Simulation summary

Cu2Mn2AsSb in P4mm was studied in PET-OMat-S (machine-learned potential) (remark: not the ground state), where its atomic volume equals 15.0 Å³/atom.

Within DFT (PBEsol), BaSrHfZrO6 in P42/m is found to have an atomic volume of 14.1 Å³/atom.

Ga3As2Sb in Cm was studied in PET-OMat-S (machine-learned potential), where its atomic volume equals 25.9 Å³/atom.

Ba3NAs in Pm-3m (+1% uniaxial strain along [111]) was studied in DFT (PBEsol) (remark: doubtful: two programs disagree under PBEsol), where its atomic volume equals 30.7 Å³/atom.

Within DFT (PBEsol), InNaO in P4/mmm (+1.2% biaxial strain in the (001) plane) is found to have an atomic volume of 16.9 Å³/atom.

Within DFT (PBE), Na3VO4 in I-42m is found to have an atomic volume of 15.3 Å³/atom.

As measured, unstrained SiC (R3m) has a volume of 10.34 Å³/atom (diffraction). 4H-SiC in P63mc (-2.4% biaxial strain in the (0001) plane) was studied in PET-OMAD-S (machine-learned potential), where its atomic volume equals 9.9 Å³/atom.

SnMoTe4 in P2/m was studied in rev-vdW-DF2, where its atomic volume equals 28.7 Å³/atom.

When unstrained Cu3Sn (Pmmn) is measured, the volume is 14.05 Å³/atom (diffraction). Within DFT (PBE), epsilon-Cu3Sn in Pmmn (+2.4% biaxial strain in the (001) plane) is found to have an atomic volume of 14.9 Å³/atom.

C7Sn in Cm was studied in r2SCAN meta-GGA, where its atomic volume equals 10.5 Å³/atom.

Within r2SCAN meta-GGA, Hf3InN4 in Pm-3m is found to have an atomic volume of 12.0 Å³/atom.

YSc2Ga2N5 in Imm2 (-0.8% uniaxial strain along [001]) was studied in r2SCAN meta-GGA, where its atomic volume equals 11.4 Å³/atom.

Ta3As5 in Pmmm was studied in DFT (PBEsol), where its atomic volume equals 16.9 Å³/atom.

Within GFN1-xTB (tight binding), Ge5C3 in P3m1 is found to have an atomic volume of 16.0 Å³/atom.

Within DFT (PBEsol), Ca3Cu2O4Cl2 in I4/mmm (-1% biaxial strain in the (001) plane) is found to have an atomic volume of 13.8 Å³/atom.

Within DFT (PBEsol), Hf8N5 in P-4m2 (+3.6% uniaxial strain along [001]) is found to have an atomic volume of 14.2 Å³/atom.

LiCuBr2 in P-4m2 (-1.5% biaxial strain in the (001) plane) was studied in PBE+D3(BJ), where its atomic volume equals 21.8 Å³/atom.

Sn4GeSi3 in Pmm2 (-2.4% biaxial strain in the (010) plane) was studied in PET-OMat-S (machine-learned potential), where its atomic volume equals 27.4 Å³/atom.

Within MACE-MPA-0 (machine-learned potential), CdHg2Te3 in C2 is found to have an atomic volume of 33.7 Å³/atom.

Within PBE+D3(BJ), SnZnO2 in Pm (at 2 GPa) is found to have an atomic volume of 14.3 Å³/atom.

Measurements on GaTe (C2/m) find a volume of 29.94 Å³/atom (diffraction). Within PBE+D3(BJ), GaTe in R3m is found to have an atomic volume of 29.8 Å³/atom.

TiGeSi2O8 in P3m1 (at 15 GPa) was studied in DFT (PBEsol), where its atomic volume equals 17.7 Å³/atom.

Within revPBE+D3, Mg3Cd4HgSe8 in Pm (-1% biaxial strain in the (010) plane) is found to have an atomic volume of 27.1 Å³/atom.

TaSiC2 in P63mc was studied in PET-OMAD-S (machine-learned potential), where its atomic volume equals 12.2 Å³/atom.

Within r2SCAN meta-GGA, InBP2 in P-4m2 is found to have an atomic volume of 17.9 Å³/atom.

Within SevenNet-l3i5 (machine-learned potential), MgZn3S4 in P3m1 is found to have an atomic volume of 20.9 Å³/atom.

SnGeTe2 in P4/mmm was studied in DFT (PBEsol), where its atomic volume equals 28.3 Å³/atom.

Measurements on MgSiO3 (R-3) find a volume of 8.75 Å³/atom (diffraction). ilmenite-type MgSiO3 was studied in DFT (PBEsol), where its atomic volume equals 8.8 Å³/atom.

In experiments on Sb2Se3 (Pnma), the volume is 27.09 Å³/atom (diffraction). rhombohedral Sb2Se3 in R-3m was studied in vdW-DF-C09, where its atomic volume equals 27.0 Å³/atom.

AuAg3 in Pmmn (+1.2% uniaxial strain along [010]) was studied in PET-OMat-S (machine-learned potential), where its atomic volume equals 17.9 Å³/atom.

Within SevenNet-l3i5 (machine-learned potential), GaAlSb2 in R3m (-0.75% uniaxial strain along [0001]) is found to have an atomic volume of 29.8 Å³/atom.

Measurements on SiO2 (P42/mnm) find a volume of 7.77 Å³/atom (300 K, diffraction). Within DFT (PBEsol), stishovite (SiO2) in P42/mnm is found to have an atomic volume of 7.9 Å³/atom.